First-principles data

Formula & Symmetry & System & Method & Remark & Result & observed \\
\hline
GaSe & - & sheet, bilayer, one layer rotated by 180°, Se over deeper-lying Se & MVS & - & CBM depth below vacuum 3.40 eV & - \\
orthorhombic AlNi$_2$ZrY & Imm2 & - & TM & - & DOS within ~0.4 eV of E$_F$ 0.918 states/eV per atom & - \\
Ti$_2$Co$_4$CuRh & P4/mmm & 2:2 superlattice & r2SCAN & doubtful & DOS within ~0.4 eV of E$_F$ 0.495 states/eV per atom; spin polarization around the Fermi energy -73.53 %; largest local magnetic moment (spin contribution) 1.787 μ_B & - \\
rhombohedral AlPdCaSi & R3m & - & PET-OMat-S (machine-learned potential) & - & E$_f$ -0.58 eV per atom & - \\
tetragonal TiGeO$_4$ & I4$_1$/a & - & PBEsol+DMFT & - & largest screened d-shell local moment in the paramagnetic phase 0.000 μ_B; largest instantaneous d-electron local moment 1.154 μ_B & - \\
orthorhombic CuMg$_2$Sr & Cmcm & - & LDA & doubtful: it includes the strain energy of another functional's geometry & E$_f$ -0.08 eV per atom & - \\
orthorhombic Ag$_3$InSb & Pmmn & - & r2SCAN & - & theoretical electronic band gap 0.00 eV & - \\
beta-GaCo & - & - & PBEsol+SOC & - & DOS within ~0.4 eV of E$_F$ 0.622 states/eV per atom & - \\
rock-salt ZnS & Fm-3m & - & r2SCAN & - & volume 16.2 Å3/atom & ZnS (10-layer polytype, P63mc): volume 19.76 Å³/atom (diffraction) \\
rhombohedral IrAlTa$_3$Zr$_3$ & R32 & 2/2 SL & r2SCAN & - & DOS within ~0.4 eV of E$_F$ 0.765 states/eV per atom & - \\
orthorhombic Al$_2$InPSb$_2$ & Imm2 & - & r2SCAN & - & E$_f$ -0.35 eV per atom & - \\
galena (PbS) & Fm-3m & - & r2SCAN & - & cell parameter a 5.975 Å; density ρ 7.450 g/cc; average nearest-neighbour interatomic distance 2.988 Å; avg. distance from S to its 6 NNs 2.988 Å & a = 5.93 Å (powder X-ray diffraction), density 7.5 g/cm³ (300 K) \\
monoclinic ordered TaAs$_{0.5}$P$_{0.5}$ & Cm & - & AM05 & - & E$_f$ -0.81 eV per atom & - \\
Cr3Sn & P63/mmc & - & AM05 & doubtful: it includes the strain energy of another functional's geometry & E$_f$ 0.28 eV per atom & - \\
KNaNb2O6 & P4/mmm & 1 + 1 superlattice & PBEsol & - & theoretical electronic band gap 1.58 eV & - \\
orthorhombic GaAlTiCd & Pmmm & 1/1 SL & LDA & - & E$_f$ -0.31 eV per atom & - \\
monoclinic ordered Hf$_{0.5}$Ti$_{0.5}$Nb$_2$ & C2/m & 2/2 SL & r2SCAN & - & DOS within ~0.4 eV of E$_F$ 1.393 states/eV per atom & - \\
trigonal ordered LiTa$_{0.5}$Nb$_{0.5}$O$_2$ & P-3m1 & 2/2 SL & r2SCAN & - & density ρ 7.686 g/cc; average nearest-neighbour interatomic distance 2.114 Å; cell parameter a 2.898 Å; c lattice constant 20.89 Å; avg. distance from Nb to its 6 NNs 2.134 Å; avg. distance from Ta to its 6 NNs 2.142 Å & - \\
rhombohedral HgCN$_2$ & R-3m & - & PBEsol & doubtful & average ε$_∞$ 6.841; isotropically averaged refractive index n(λ → ∞) 2.615 & - \\
hexagonal PdCuCo$_{10}$ & P-6m2 & 1/1 SL & EAM (force field) & - & volume 11.6 Å3/atom & - \\
orthorhombic AgC$_2$N$_3$ & Cmcm & - & HSE06+BSE & - & ground-state direct-exciton binding energy 1.056 eV; optical gap (lowest bright exciton) 3.867 eV; BSE refractive index at 589 nm 2.030 & - \\
hexagonal CrMnB$_4$ & P6/mmm & 2/2 SL & LDA & - & DOS within ~0.4 eV of E$_F$ 0.575 states/eV per atom; spin polarization around the Fermi energy -14.72 %; largest local magnetic moment (spin contribution) 1.677 μ_B & - \\
cubic ordered Pd$_3$Al$_{0.5}$In$_{0.5}$ & Fm-3m & 1/1 SL & PBEsol & - & volume 15.0 Å3/atom & - \\
Ta2Pd & P4/nmm & - & PET-OMat-S (machine-learned potential) & - & bulk modulus 186 GPa & - \\